Calculated properties

- ScRuCo2C (P4/mmm), ε_biax = +1% in the (001) plane: DFT (PBEsol) average volume per atom 11.7 A^3/atom
- LT-TiPtGe, uniaxially strained by +2% along [001]: DFT-LDA average volume per atom 17.1 A^3/atom
- LiHfPtAl (F-43m): WC average volume per atom 15.5 A^3/atom
- Sc2HfS4 (Cmmm): r2SCAN-L average volume per atom 19.6 A^3/atom
- Nb6PdGa (Pm-3): SOGGA average volume per atom 16.7 A^3/atom
- Pb3SnS4 (C2/m), ε_biax = +0.75% in the (001) plane: DFT (PBEsol) average volume per atom 25.4 A^3/atom
- Ca3CuAl3Si2 (P-62m): DFT (PBEsol) average volume per atom 19.4 A^3/atom
- LaPbO2Cl (P21/m): r2SCAN+rVV10 average volume per atom 22.2 A^3/atom
- MgAgAsO4 (Cmcm): r2SCAN+D3(BJ) average volume per atom 11.9 A^3/atom
- BaLaI5 (C2/c): PET-OMat-S (machine-learned potential) average volume per atom 41.5 A^3/atom
- InGa2NAs2 (Cm): r2SCAN meta-GGA average volume per atom 19.9 A^3/atom
- delafossite ScCuO2 (R-3m), -1.2% uniaxial strain along [0001]: DFT (PBEsol) average volume per atom 12.6 A^3/atom [measured: unstrained ScCuO2 (R-3m): volume 12.75 Å³/atom (diffraction)]